crystal, space group, system, theory, remark, result, measured
MgIn2Se4, I-4, "Te substituting for Se, 1 in 20", PBEsol, -, ΔE_sub 0.5 eV, -
Mg3Ir2ZnSi2, P3m1, -, r²SCAN, -, unit-cell edge length a 4.135 Å; c lattice constant 8.661 Å, -
Hf3ZrS5Se3, P3m1, "Bi(Hf) center (site 2 of 3), 1 out of 9", r2SCAN+D3(BJ), -, ΔE_sub 5.2 eV, -
Zn3Se2Te, Cc, -, HSE06, -, heat of formation -0.8 eV per atom, -
SrYAgSe3, P21/m, -, SevenNet-l3i5 (machine-learned potential), -, mean atomic volume 27 Å3/atom, -
LaCr4Al8, C2/m, "Pb(Al) center (14-fold site), 1 out of 16", PET-OMat-S (machine-learned potential), -, ΔE_sub 1.3 eV, -
BaCa3Se4, P4/mmm, "(110) surface, 9.2 Å film", PBEsol, -, electron affinity 2.5 eV, -
Sc2As2STe5, -, sheet, r²SCAN, -, average nearest-neighbor distance 2.644 Å; thickness between the outermost atoms 7.019 Å; unit-cell edge length a 3.975 Å; b lattice parameter 7.123 Å; mean nearest-neighbour (NN) distance of arsenic for a coordination number of 6 2.988 Å, -
NaYP2S6, P-1, "neutral V(S) center (site 1 of 6), periodic cell with 40 atoms", DD-r2SCANH, -, computed width of the largest electronic gap close to EF 3.785 eV; computed HOMO-LUMO energy gap ΔEHL 3.785 eV, -
Sr4GaSi3, Pmm2, "Al(Si) center (site 1 of 3), 1 out of 12", SG4, doubtful: it includes the strain energy of another functional's geometry, ΔE_sub 0.6 eV, -
CuFeSb, R3m, -, r²SCAN, -, density of states N(E) averaged over approximately EF ± 0.2 eV 0.486 states/eV per atom; electron spin polarization in an energy window around EF -21.83 %; max. atomic spin moment ms 3.063 μB, "CuFeSb (P4/nmm): ordered moment 1.5 μB (for Fe, neutron powder diffraction)"
SrZn2F6(11-20) surface, P-31m, 10.6 Å thick, HSE06, -, E_vac − E_VBM 9.3 eV, -
Y3NiIn2Ga3(10-10) surface, P-62m, 12.3 Å thick, MACE-MPA-0 (machine-learned potential), -, surface energy per unit area 0.8 J/m2, -
Nb14MoIn, P4/mmm, -, r2SCAN+SOC, -, density of states N(E) averaged over approximately EF ± 0.4 eV 1.039 states/eV per atom, -
Bi2OS2, C2/m, "free-standing 2D crystal, 1-layer", HSE06+D3, -, average nearest-neighbor distance 2.366 Å; thickness between the outermost atoms 3.408 Å; unit-cell edge length a 4.218 Å; b lattice parameter 10.35 Å, -
WRu12, Im-3, -, HSE06, -, computed VBM–CBM gap 0.0 eV, -